DFT results

At the PET-OMat-S (machine-learned potential) level, SrCaSiGeN₂ (space group Pm) shows a Debye temperature from elastic constants of 403.6 K. According to r2SCAN+rVV10, a S-for-Te substitution (site 1 of 3) in Sn₄Te₅ (space group P3̄m1) (5% S substitution) has an electronic density of states near the Fermi level (within about 0.4 eV) of 0.439 states/eV per atom. According to GGA-PBEsol, VNiGa (space group I4mm) (remark: without LO-TO splitting) has a highest Γ-point phonon frequency of 268 1/cm. According to r2SCAN+D3(BJ)-ATM, V4C3 (space group R-3m) has a ΔEf of -0.6 eV atom⁻¹. According to r²SCAN, a neutral He interstitial defect in HfTi₂N₄ (space group Cmcm) (42-atom supercell) has an electronic density of states near the Fermi level (within about 0.4 eV) of 0.072 states/eV per atom. At the GGA-PBEsol level, the CoSeS (001) surface (space group P2₁3) (5.6 Å thin film) (remark: doubtful: the gap is so narrow that the bands may be crossed or inverted) shows a theoretical bandgap energy of 0.1 eV. At the MS-B86bl level, Mg2AuSn (space group P4/mmm) (remark: doubtful) shows an electronic density of states near the Fermi level (within about 0.2 eV) of 0.305 states/eV per atom. At the r2SCAN+D3(BJ)-ATM level, Ru2RhAl3 (space group P-3m1) shows an electronic density of states near the Fermi level (within about 0.4 eV) of 0.522 states/eV per atom. At the HSE level, a P-for-Si substitution in a sheet of carborundum (SiC) (2.78% P substitution) shows a vertical distance between the top and bottom atoms of 0.000 Å, a mean dopant–neighbour distance over the 3 closest atoms of 1.731 Å and an areal strain based on area per atom of -0.181 %. At the HSE level, MgCd₂Zn₂S₅ (space group Cm) shows a theoretical bandgap energy of 2.8 eV. According to PET-OMat-S (machine-learned potential), RbMnVBr₆ (space group P312) has a bulk elastic modulus of 14 GPa. In experiments on NbB2 (P6/mmm), the band gap is 0 eV (a metal, no gap). At the HSE level, NbB2 (space group P63/mmc) shows a theoretical bandgap energy of 0.0 eV.